First-principles data

crystal & space group & system & theory & remark & computed bandgap [eV] & measured \\
\hline
Al4SiGe3P4 & Cm & -1% biaxial strain in the (001) plane & GLLB-SC & - & 1.08 & - \\
HfAgGa & P-6m2 & - & HSE & - & 0.00 & - \\
ZnGa2STe3 & P1 & - & r²SCAN & - & 1.46 & - \\
alpha-BeO & - & uniaxially strained by -1.5% along [0001] & HSE & - & 9.58 & unstrained BeO (P63mc): band gap 10.4 eV \\
InSe & #12 & uniaxially strained by -1.5% along [001] & rVV10 & doubtful: it relaxed to a cell whose proportions differ from the given one's by over 8% & 0.52 & unstrained InSe (rhombohedral, R3m): band gap 1.32 eV (indirect) \\
Ba2BiNbO6 & R-3 & +1% biaxial strain in the (0001) plane & r2SCAN+D3(BJ)-ATM & - & 2.44 & Ba2BiNbO6 (double perovskite, R-3): band gap 2.8 eV (film, 300 K, UV-vis-NIR absorption) \\
2H-WSe2 & P63/mmc & +4.5% shear strain between [11-20] and [0001] & HSE06+D3(BJ) & - & 1.48 & unstrained WSe2 (2H, P63/mmc): band gap 1.2 eV (bulk, indirect) \\
BaSrCa₂As₂O & #107 & same cell size and shape as BaSrCa₂Sb₂O & GGA-PBEsol & - & 0.91 & - \\
Zn2SnO4 & I-42m & - & HLE17 & - & 2.36 & - \\
ZnScAlSe₃Te & #1 & - & GW (G0W0@r2SCAN) & - & 2.64 & - \\
ScNbO₄ & #12 & - & HISS & - & 5.74 & ScNbO4 (monoclinic wolframite-type, P2/c): band gap 4.8 eV (powder, UV-vis diffuse reflectance) \\
3R-MoS2 & R3m & +1% uniaxial strain along [1-100] & HSE06+D3 & - & 1.53 & - \\
W₂MoC₂Si & #38 & - & HSEsol+SOC & - & 0.00 & - \\
In₂Te₅ & #87 & -3% isotropic strain within the (001) plane & HSE12s & - & 1.39 & - \\
K2NaLiSSe & Pmm2 & -1% biaxial strain in the (100) plane & HSE12s & - & 3.52 & - \\
VSn & R-3m & - & GGA-PBEsol & - & 0.00 & - \\
ScGa2AlN4 & Cmmm & +3% biaxial strain in the (010) plane, other dimensions held & HSE & - & 1.35 & - \\
SnSeTe & #164 & - & HISS & - & 0.00 & - \\
Mg5CdO6 & P4/mmm & on the lattice of Mg5ZnO6 & revTPSS & - & 1.67 & - \\
Sn₂Pb₃Se₆ & #5 & - & rVV10 & doubtful: the gap is so narrow that the bands may be crossed or inverted & 0.03 & - \\
PbCdSe2 & R-3m & +2% uniaxial strain along [0001] & mTASK & - & 1.29 & - \\
CrB-type VB & #63 & uniaxially strained by -2.4% along [010] & HISS & - & 0.00 & unstrained VB (Cmcm): band gap 0 eV (metallic, no gap) \\
ordered Mo₀.₃₇₅W₀.₆₂₅ & #119 & - & GGA-PBEsol & - & 0.00 & - \\
RaAlInTe₄ & #23 & uniaxially strained by -2.4% along [100] & r2SCAN+rVV10 & - & 1.35 & - \\